First-principles data

formula & symmetry & case & measured & method & ΔH_f [eV per atom] \\
\hline
Zn₄Sr₉LiSb₉ & Pmc2₁, #26 & no spin & - & r²SCAN+rVV10 & -1.01 \\
IrRhLu₂ & Fm3̄m, #225 & - & - & LDA & -0.95 \\
Ni4Ta2O9 & P-3c1 & - & - & r²SCAN+U & -2.15 \\
Nb₂CdTl₄O₈ & P4̄, #81 & - & - & HSE06 & -1.68 \\
In₄Se₃ & Pnnm, #58 & - & - & r²SCAN+rVV10 & -0.55 \\
InPb₅Te₄ & I4/mmm, #139 & - & - & r²SCAN+rVV10 & -0.31 \\
AlCu₂Te₂I & I4̄m2, #119 & - & - & r2SCAN & -0.34 \\
NbTiScB₆ & P6mm, #183 & - & - & r2SCAN & -0.99 \\
Ga₂MgGeN₄ & Pmn2₁, #31 & - & - & r²SCAN+rVV10 & -0.74 \\
Al₁₂Os₄Pr₃ & P6₃/mmc, #194 & - & - & r2SCAN & -0.61 \\
Mo₅Si₂N₄Te₆S₂ & P3, #143 & - & - & HSE06 & -0.64 \\
Cu₂YCa₂Si₂S & P2₁/m, #11 & - & - & r2SCAN & -0.98 \\
W₇Ta₄O₃₁ & Cm, #8 & - & - & r2SCAN & -2.55 \\
OF₇P & P1, #1 & - & - & r²SCANh & -1.87 \\
RuSrO₃ & C2/c, #15 & - & - & r2SCAN & -2.04 \\
Ga₂Zn₂Ba & I4/mmm, #139 & no spin & - & r2SCAN & -0.39 \\
TlAgI2 & I4/mcm & - & - & r²SCAN+rVV10 & -0.51 \\
RbPO₃ & P4̄2₁c, #114 & - & RbPO3 (P21/c): formation enthalpy = -1237 kJ/mol (298.15 K, National Bureau of Standards evaluation of decomposition pressures) & r2SCAN & -2.43 \\
AgGaAl2Sb2Te2 & P-4m2 & - & - & r²SCAN+rVV10 & -0.29 \\
W₂TaCuTe₆ & Cmc2₁, #36 & - & - & r2SCAN & -0.14 \\
HfSi2O6 & C2 & - & - & r2SCAN & -3.16 \\
ThBeO₃ & Pm3̄m, #221 & - & - & r2SCAN & -3.31 \\
ScTbSe₂ & R3̄m, #166 & - & - & r2SCAN & -1.91 \\
DySi₃O & P3̄m1, #164 & - & - & r²SCAN+rVV10 & -1.46 \\
NaGaSe2 & I-42d & - & - & r²SCANh & -1.05 \\
GaAg₂BTe₄ & I4̄, #82 & - & - & r2SCAN & -0.10 \\
Pd₂Rh₂Sr₃Ba₂Ge₄H₅F & Imm2, #44 & - & - & PBEsol & -0.91 \\
Rb3TlRe4Se10 & R3 & - & - & r²SCAN+rVV10 & -0.71 \\
ZnCuS₂ & R3m, #160 & - & - & r2SCAN & -0.62 \\
Hg₂KF₆ & R32, #155 & - & - & PBEsol & -1.61 \\
CuBaO₂ & Cmcm, #63 & - & - & r²SCAN+U & -1.90 \\
Ti₂PoO₆ & C2, #5 & - & - & r²SCANh & -2.59 \\